Sr<sub>2</sub>TiMnO<sub>6</sub> (space group P4/mmm)
functional: PBEsol
remark: not the ground state
largest spin moment on one atom: 2.592 μB

BaLaNi<sub>2</sub>O<sub>5</sub> (space group P4/mmm)
functional: PBE+U
largest spin moment on one atom: 1.640 μB

MnAlO<sub>3</sub> (space group P-1)
functional: PBEsol
largest spin moment on one atom: 3.459 μB

Mn2SeTe (space group P2/m), +1.5% uniaxial strain along [001]
functional: PBEsol+U
largest spin moment on one atom: 4.549 μB

sigma-Ni<sub>2</sub>P<sub>2</sub>O<sub>7</sub> (space group P2<sub>1</sub>/c)
functional: r²SCAN
largest spin moment on one atom: 1.730 μB

AgCrS<sub>2</sub> (space group R3m), +1.5% uniaxial deformation along [1-100], cell otherwise fixed
functional: PBEsol
largest spin moment on one atom: 2.846 μB
energy relative to the unstrained cell: 1.404 meV/atom
uniaxial stress, positive in tension: 1.864 GPa
measured: AgCrS2 (R3m): ordered moment 2.66 μB (for Cr, at 1.5 K, by neutron diffraction, on a powder)

CdMnTe<sub>2</sub> (space group Pmmm)
functional: PW91
largest spin moment on one atom: 4.363 μB

Fe<sub>3</sub>Co<sub>3</sub>O<sub>8</sub> (space group R-3m)
functional: r²SCAN
largest spin moment on one atom: 4.090 μB